[GLLB-SC] Hf2Ti2S7Se (space group Cm): theoretical minimum direct band gap = 0.602 eV
[SCAN] Bi2Ru2O7 pyrochlore, -0.5% (001) biaxial strain (remark: doubtful: the gap is so narrow that the bands may be crossed or inverted): theoretical minimum direct band gap = 0.202 eV
[HSE06@PBE] monoclinic Si2GeN4 (space group P21/m): theoretical minimum direct band gap = 5.376 eV
[GW (G0W0@PBE)] trigonal HfAsI (space group P3m1), +2% (0001) biaxial strain (remark: doubtful: the step to a band edge, which was taken from another method's bands, may not hold here): theoretical minimum direct band gap = 2.475 eV
[HSE06@PBE] zinc-blende ZnSe: theoretical minimum direct band gap = 2.119 eV; vs measured: band gap = 2.6 eV (cubic)
[mBJ] trigonal PbGe2Te3 (space group P-3m1): theoretical minimum direct band gap = 0.731 eV
[HSE06@PBE] monoclinic Ga3AlN4 (space group Cm), -1.2% strain applied along the [001] axis: theoretical minimum direct band gap = 3.741 eV; vs measured: Ga3AlN4 (alloy, P63mc): band gap = 3.95 eV (film, 106 nm, 300 K, spectroscopic ellipsometry)
[DFT (PBE)] chalcopyrite AgGaSe2 (space group I-42d): theoretical minimum direct band gap = 0.212 eV; vs measured: band gap = 1.7 eV (optical absorption edge)
[HSE06@PBE] hexagonal ZrSiC2 (space group P63mc): theoretical minimum direct band gap = 1.649 eV
[DFT (r2SCAN)] cubic Mg2Sn (remark: doubtful: the gap is so narrow that the bands may be crossed or inverted): theoretical minimum direct band gap = 1.977 eV; vs measured: smallest direct gap = 1.2 eV
[vdW-DF-cx] monoclinic Y2Sc2AlN5 (space group Cm), under uniaxial strain of -3.6% in the [100] direction, other dimensions fixed: theoretical minimum direct band gap = 0.838 eV
[DFT-LDA] trigonal In2Ga6Te3Se5 (space group P3m1), applied [1-100]–[0001] shear of +3.6%: theoretical minimum direct band gap = 0.288 eV
[DFT (r2SCAN)] orthorhombic Mg2Cd2SeTe3 (space group Amm2), -1% strain applied along the [001] axis: theoretical minimum direct band gap = 1.640 eV
[HSE06@PBE] orthorhombic CdSe5 (space group Pmn21): theoretical minimum direct band gap = 1.164 eV
[PW91] rhombohedral Sr2CaGa3Si3H3 (space group R3): theoretical minimum direct band gap = 0.932 eV
[HSE06@PBE] trigonal Mo2S3Te (space group P3m1): theoretical minimum direct band gap = 1.494 eV